Computed values

GaBNP (P3m1) by rev-vdW-DF2 -> mean density of states in a window of roughly ±0.2 eV centred on E_F 0.166 states/eV per atom, average Fermi velocity 11.56 10⁵ m/s
GeSe2, 2D slab by DFT-PBEsol (remark: doubtful) -> mean density of states in a window of roughly ±0.2 eV centred on E_F 0.308 states/eV per atom
MoNbS4, 2D slab by PW91 -> mean density of states in a window of roughly ±0.2 eV centred on E_F 0.487 states/eV per atom
BiAsO4 (P-4m2) by WC -> mean density of states in a window of roughly ±0.2 eV centred on E_F 0.514 states/eV per atom
Sn2Cu2Ni3Co (Pm), (010) in-plane biaxial strain of +2.4% by DFT-PBE -> mean density of states in a window of roughly ±0.2 eV centred on E_F 0.754 states/eV per atom, spin polarization near E_F -23.21 %, maximum local spin moment 0.703 Bohr magnetons
Mg2AsTe2 (P63/mmc) by DFT-PBEsol -> mean density of states in a window of roughly ±0.2 eV centred on E_F 0.685 states/eV per atom
ordered W0.5Mo0.5N (P63/mmc) by DFT-PBEsol -> mean density of states in a window of roughly ±0.2 eV centred on E_F 0.355 states/eV per atom
Cu2NiCo (P4mm), (001) in-plane biaxial strain of -3.6%, no out-of-plane cell relaxation by DFT (LDA) -> mean density of states in a window of roughly ±0.2 eV centred on E_F 0.745 states/eV per atom, average Fermi velocity 3.459 10⁵ m/s, spin polarization near E_F -40.37 %, maximum local spin moment 1.294 Bohr magnetons, energy relative to the unstrained structure 44.96 meV atom⁻¹, average in-plane stress (tensile positive) -20.77 GPa
Fe2AsI, 2D slab, uniaxial strain of +1% in the sheet plane, transverse to the shortest primitive vector, no Poisson relaxation by rVV10 -> mean density of states in a window of roughly ±0.2 eV centred on E_F 0.665 states/eV per atom, spin polarization near E_F 1.06 %, maximum local spin moment 2.450 Bohr magnetons
AlRuLa2O6 (I4/m) by DFT-PBEsol -> mean density of states in a window of roughly ±0.2 eV centred on E_F 0.432 states/eV per atom, spin polarization near E_F -84.36 %, maximum local spin moment 0.541 Bohr magnetons
In6ZrBa (P4/mmm) by DFT-PBE -> mean density of states in a window of roughly ±0.2 eV centred on E_F 0.537 states/eV per atom
Ti2ZrN3 (P-3m1), -1.5% uniaxial deformation along [0001] by LAK -> mean density of states in a window of roughly ±0.2 eV centred on E_F 0.355 states/eV per atom
MoHg2O4 (I4/mmm) by DFT-PBE -> mean density of states in a window of roughly ±0.2 eV centred on E_F 0.411 states/eV per atom
InBi (P63/mmc) by PW91 -> mean density of states in a window of roughly ±0.2 eV centred on E_F 0.643 states/eV per atom
RuTiBa2O6 (P4/mmm) by DFT-PBE -> mean density of states in a window of roughly ±0.2 eV centred on E_F 0.370 states/eV per atom, spin polarization near E_F 10.02 %, maximum local spin moment 0.275 Bohr magnetons
Na (Im-3m) by DFT-PBE -> mean density of states in a window of roughly ±0.2 eV centred on E_F 0.453 states/eV per atom, average Fermi velocity 10.91 10⁵ m/s, G_VRH 2.74 GPa, Hill Young's modulus E_H 7.38 GPa, elastic modulus C11 8.83 GPa, elastic modulus C12 7.51 GPa [expt.: shear modulus = 1.7 GPa (295 K, acoustic), Young's modulus = 6.8 GPa (bcc), C11 = 7.59 GPa (single crystal, 298 K), C12 = 6.25 GPa (single crystal, 298 K)]
ordered Si0.5Ge0.125Sn0.375 (P2), (001) in-plane biaxial strain of -2% by revPBE -> mean density of states in a window of roughly ±0.2 eV centred on E_F 0.028 states/eV per atom
Ca3TiCAs2 (P-6m2), at 2 GPa by optB88-vdW (remark: not the ground state) -> mean density of states in a window of roughly ±0.2 eV centred on E_F 0.577 states/eV per atom, spin polarization near E_F 4.83 %, maximum local spin moment 0.673 Bohr magnetons
PdPt3GeSi3 (Pm) by AM05 -> mean density of states in a window of roughly ±0.2 eV centred on E_F 0.237 states/eV per atom
rock salt ZrN, -2.4% uniaxial deformation along [110] by optB88-vdW -> mean density of states in a window of roughly ±0.2 eV centred on E_F 0.332 states/eV per atom, average Fermi velocity 9.935 10⁵ m/s, energy relative to the unstrained structure 7.026 meV atom⁻¹, longitudinal stress in uniaxial tension (+) or compression (−) -7.922 GPa
GaAgCa2 (Amm2) by DFT-PBE -> mean density of states in a window of roughly ±0.2 eV centred on E_F 0.803 states/eV per atom, average Fermi velocity 4.231 10⁵ m/s
WC-type NbN, at p = 6 GPa by DFT-PBE -> mean density of states in a window of roughly ±0.2 eV centred on E_F 0.114 states/eV per atom
Be2TaVC2 (P-6m2) by DFT-PBE -> mean density of states in a window of roughly ±0.2 eV centred on E_F 0.457 states/eV per atom
RbMnTe2 (I-4m2), +3% biaxial strain in the (001) plane by DFT-r2SCAN -> mean density of states in a window of roughly ±0.2 eV centred on E_F 0.437 states/eV per atom, average Fermi velocity 3.813 10⁵ m/s, spin polarization near E_F 100 %, maximum local spin moment 3.940 Bohr magnetons
Co3Ru (P-6m2) by DFT-PBE -> mean density of states in a window of roughly ±0.2 eV centred on E_F 1.210 states/eV per atom, average Fermi velocity 2.805 10⁵ m/s, spin polarization near E_F -34.09 %, maximum local spin moment 1.715 Bohr magnetons, direction-averaged Drude plasma frequency 5.685 eV, in-plane Drude plasma frequency 6.141 eV
Mn2TiB6 (R-3m) by DFT-r2SCAN -> mean density of states in a window of roughly ±0.2 eV centred on E_F 0.297 states/eV per atom, spin polarization near E_F 38.56 %, maximum local spin moment 3.003 Bohr magnetons
Ti3CN2 (I4/mmm), in the unit cell of Hf3CN2 by r²SCAN+rVV10 -> mean density of states in a window of roughly ±0.2 eV centred on E_F 0.435 states/eV per atom
ScB4P5 (R3m) by GFN1-xTB (tight binding) -> mean density of states in a window of roughly ±0.2 eV centred on E_F 0.964 states/eV per atom
ordered CdSe0.5Te0.5 (R-3m) by DFT-PBEsol -> mean density of states in a window of roughly ±0.2 eV centred on E_F 0.310 states/eV per atom, average Fermi velocity 4.968 10⁵ m/s
Li2PdSb (F-43m) by DFT-PBE -> mean density of states in a window of roughly ±0.2 eV centred on E_F 0.309 states/eV per atom, average Fermi velocity 8.151 10⁵ m/s
rock salt TaC (Fm-3m), +2% uniaxial deformation along [111] by MS2 -> mean density of states in a window of roughly ±0.2 eV centred on E_F 0.311 states/eV per atom, average Fermi velocity 9.657 10⁵ m/s, energy relative to the unstrained structure 5.977 meV atom⁻¹, longitudinal stress in uniaxial tension (+) or compression (−) 8.708 GPa
ordered HgS0.2Te0.8 (R3m) by DFT-PBE (remark: doubtful) -> mean density of states in a window of roughly ±0.2 eV centred on E_F 0.052 states/eV per atom